Q: What does PBEsol give for hexagonal La2O3 [P-3m1] (+1% uniaxial strain along [11-20])?
A: The calculated band gap is 3.75 eV.
When unstrained La2O3 (hexagonal, P-3m1) is measured, the band gap is 5.8 eV.

Task: estimate the evGW0@r2SCAN result for CaSeTeZn [R3m].
Answer: calculated band gap 1.55 eV

Task: estimate the HSE06@PBE result for Ag6AsPS6 [R3] (at 1.5 GPa).
Answer: calculated band gap 1.82 eV

Task: estimate the r2SCAN+D4 result for CCdFO3Rb [P-6m2].
Answer: calculated band gap 2.43 eV
When it is measured, the optical gap is 5.05 eV (powder, diffuse reflectance).

Q: What does PBEsol give for Cu2FePd [I-4m2]?
A: The calculated band gap is 0.00 eV.

Task: estimate the PBEsol result for GaInP2 [P3m1].
Answer: calculated band gap 0.45 eV
In the lab, GaInP2 (alloy, F-43m) shows a band gap of 1.9 eV (295 K).

Task: estimate the HSE06+D3(BJ) result for MoS2Se2Ti [P3m1].
Answer: calculated band gap 0.00 eV

Q: What does LDA give for Bi2UY [P4/mmm]?
A: The calculated band gap is 0.00 eV.

Task: estimate the LDA result for Pt2S6Ta [C2/m].
Answer: calculated band gap 0.00 eV

Task: estimate the PBEsol result for ScIrNiGa [P63mc].
Answer: calculated band gap 0.00 eV

Q: What does DD-r2SCANH give for As2BrCa4H [R-3m]?
A: The calculated band gap is 2.50 eV.

Q: What does GW (G₀W₀@PBEsol) give for C12H16NiO2S8 [P-1] (at 4 GPa)?
A: The calculated band gap is 1.35 eV.

Task: estimate the r²SCAN result for Ti3Ru3C4 [P3m1] (remark: doubtful: the gap is so narrow that the bands may be crossed or inverted).
Answer: calculated band gap 0.13 eV

Task: estimate the PBEsol+SOC result for Ge2Ni2U [I4/mmm] (remark: not the ground state).
Answer: calculated band gap 0.00 eV
Experiment gives it a band gap of 0 eV (ThCr2Si2 type, a metal, no gap).

Task: estimate the GW (G₀W₀@HSE06) result for Ge2O7Sc2 [C2/m] (at 9 GPa).
Answer: calculated band gap 7.59 eV

Task: estimate the HISS result for Bi2GeTe4 [I-4m2].
Answer: calculated band gap 0.20 eV
As measured, Bi2GeTe4 (R-3m) has a band gap of 0.2 eV.